Computed values

An ultrathin sheet of orthorhombic GeS (space group Pnma) (1-layer slab) was studied in HSE06@PBE, where its computed electronic band gap equals 2.29 eV. Measurements on GeS (Pnma) find a band gap of 1.6 eV (nanostructure, 60 layers, absorption edge). An ultrathin sheet of monoclinic InSe (space group C2/m) (4-layer-thick film) was studied in PBE+D3(BJ), where its computed electronic band gap equals 1.28 eV. Experimentally, InSe (rhombohedral gamma, R3m) has a band gap of 1.34 eV (few layers, 12 nm, photoluminescence). Within GGA-PBE, the (100) surface of Zr3Ta2C5 (space group R-3m) (11.2 Å film) is found to have a computed electronic band gap of 0.00 eV. Within WC, α-NaVO3 (space group C2/c) is found to have a computed electronic band gap of 3.18 eV. Experiment gives it a band gap of 3.1 eV (powder, 295 K, diffuse reflectance). In2Ga2S2TeSe (space group P31m) was studied in r²SCAN, where its computed electronic band gap equals 0.31 eV. Within DFT-LDA, the (100) alpha-KHF2 surface (space group I4/mcm) (slab thickness = 8.4 Å) is found to have a computed electronic band gap of 6.76 eV. Within r²SCAN, the Zr-Nb-Zn compound ZrNbZn2 (space group Amm2) is found to have a computed electronic band gap of 0.00 eV. chalcopyrite MgSiN2 (space group I-42d) was studied in HSE06@PBE, where its computed electronic band gap equals 4.79 eV. In experiments on MgSiN2 (Pna21), the band gap is 5.6 eV (X-ray emission and absorption). Within GGA-PBE, Sc2SbAsSe4Te2 (space group Pm) is found to have a computed electronic band gap of 0.39 eV. Within DFT-LDA, the (11-20) SiGe surface (space group P3m1) (7.9 Å thick hydrogen-passivated film) is found to have a computed electronic band gap of 1.15 eV. Experiment gives Si0.5Ge0.5 (alloy, amorphous) an optical gap of 1.43 eV (film, hydrogenated a-Si,Ge:H, about 50 at.% Ge, magnetron sputtered, Tauc plot). The (010) facet of Ti-Ta-Co-Al compound TiTaCoAl3 (space group Amm2) (slab thickness = 7.3 Å) was studied in r²SCAN, where its computed electronic band gap equals 0.00 eV. Within PBE+D3(BJ), a sheet of HfNCl (space group Pmmn) (1 layer) is found to have a computed electronic band gap of 2.17 eV. In the lab, bulk HfNCl (β, R-3m) shows a band gap of 3.5 eV (indirect, approximate). The (100) facet of hafnium zirconium oxide HfZrO4 (space group P21) (slab thickness = 15.3 Å) was studied in HSE06@PBE, where its computed electronic band gap equals 5.37 eV. the (11-20) Sb2InP3 surface (space group P-6m2) (slab thickness = 7.0 Å) was studied in GGA-PBE, where its computed electronic band gap equals 0.00 eV. Within rev-vdW-DF2, the (111) Nb surface (slab thickness = 6.7 Å) is found to have a computed electronic band gap of 0.00 eV. In experiments on bulk Nb (Im-3m), the band gap is 0 eV (a metal, no gap). Zn3SO2 (space group Cmc21) was studied in HSE06@PBE, where its computed electronic band gap equals 2.84 eV. Within HSE, the (11-20) surface of NaCuCl2 (space group P3m1) (4.1 Å film) is found to have a computed electronic band gap of 3.63 eV. BiSbS3 (space group Cm) was studied in HSE, where its computed electronic band gap equals 1.22 eV. Within GGA-PBEsol, the (100) surface of BaPtSi3 (space group I4mm) (8.8 Å film) is found to have a computed electronic band gap of 0.00 eV. In experiments on bulk BaPtSi3 (BaNiSn3 type, I4mm), the band gap is 0 eV (a metal, no gap). Within r²SCAN+D3(BJ), the (010) BiSb3SeTe5 surface (space group Cm) (slab thickness = 8.5 Å) is found to have a computed electronic band gap of 1.03 eV. Within PBEsol+D3, SnCN2H5I3 (space group Amm2) is found to have a computed electronic band gap of 0.33 eV. Within r²SCAN, GaAlAsSb (space group P3m1) is found to have a computed electronic band gap of 0.59 eV. Within HSE06@PBE, the magnesium zinc cadmium oxide MgZnCd4O6 (space group Cm) is found to have a computed electronic band gap of 1.75 eV. Within HSE06@PBE, the rubidium thallium telluride RbTlTe (space group Pnma) is found to have a computed electronic band gap of 1.66 eV.